zinc-blende aluminum nitride by PBEsol → a-axis length 4.378 Å, ρ_calc 3.245 g/cm^3, average nearest-neighbor distance 1.896 Å, average nearest-neighbor distance around Al (CN = 4) 1.896 Å [experiment: a = 4.38 Å (zincblende); AlN (point group 6mm, P63mc): density 3.26 g/cm³]
tetragonal HfMoTi2N4 (#99) by r2SCAN → formation energy per atom -1.48 eV atom⁻¹
tetragonal ScTiN2 (#123), 1 + 1 superlattice by r2SCAN → electrical resistivity at 300 K 19.6 μΩ·cm
rock-salt CdTe (Fm-3m) by LDA (remark: doubtful: it includes the strain energy of another functional's geometry) → ΔE relative to the ZB phase 100.6 meV/atom
trigonal Ga2AlP3 (#156) by GFN1-xTB (tight binding) → volume 22.1 Å^3/atom
AlB2-type VB2 (P6/mmm), at 5 GPa by r2SCAN → average DOS within approximately ±0.2 eV of the Fermi level 0.371 states/eV per atom, average v_F 5.210 10⁵ m/s, free-carrier plasma energy averaged over all directions 6.251 eV, ab-plane unscreened plasma frequency 5.892 eV, ħω_p,c 6.912 eV, direction-averaged ρλ 7.158 10⁻¹⁶ Ω m²
L12 TaCo3 (#221) by LDA → average DOS within approximately ±0.2 eV of the Fermi level 0.944 states/eV per atom, average v_F 2.663 10⁵ m/s
tetragonal lithium cyanamide (#139), -1% uniaxial strain along [001] by PBEsol → a-axis length 3.675 Å, unit-cell edge length c 8.607 Å, ρ_calc 1.540 g/cm^3, average nearest-neighbor distance 1.562 Å, min. Li–1NN distance 2.054 Å, d_max from Li to its first coordination shell 2.054 Å [experiment: unstrained Li2CN2 (I4/mmm): a = 3.687, c = 8.668 Å (X-ray diffraction); unstrained Li2CN2 (tetragonal, I4/mmm): density 1.51 g/cm³]
cubic zirconium carbide, +3% biaxial strain in the (001) plane, other dimensions held by r2SCAN (remark: without LO-TO splitting) → maximum zone-center phonon frequency (no LO-TO splitting) 406 cm⁻¹ [experiment: unstrained ZrC (Fm-3m): zone-centre TO phonon 13 THz, or 434 cm⁻¹ (zone-centre optical mode, TO and LO not distinguished)]
hexagonal BaAu2 (#191) by PET-MAD-S 1.6 (machine-learned potential) → volume 28.2 Å^3/atom [experiment: volume 27.44 Å³/atom (diffraction)]
cubic boron phosphide, +1.12% shear strain between [110] and [001] by PBEsol → compression modulus 169 GPa [experiment: unstrained BP (zinc blende, F-43m): bulk modulus 173 GPa (elastic measurements)]
TiVMoC2 (R3m) by PBE → average DOS within approximately ±0.2 eV of the Fermi level 0.406 states/eV per atom
rhombohedral strontium disilicide (#166) by PBE → volume 25.1 Å^3/atom [experiment: SrSi2 (P4132): volume 23.26 Å³/atom (diffraction)]
zinc-blende indium phosphide, at 3 GPa by PBEsol on HSE06 bands + spin-orbit coupling → electron mobility (directional average, 300 K) 3306 cm²/(V s), hole mobility at 300 K averaged over x, y and z 190.0 cm²/(V s) [experiment: InP (cubic, -43m, F-43m): electron mobility 4600 cm²/(V s) (300 K, undoped); InP (cubic, F-43m) at ambient pressure: hole mobility 150 cm²/(V s) (300 K)]
rock-salt rubidium fluoride (#225), at 1 GPa by rSCAN → electron effective mass m* 0.47 m_e
tetragonal InPS4 (#82) by PBEsol (remark: without LO-TO splitting) → maximum zone-center phonon frequency (no LO-TO splitting) 540 cm⁻¹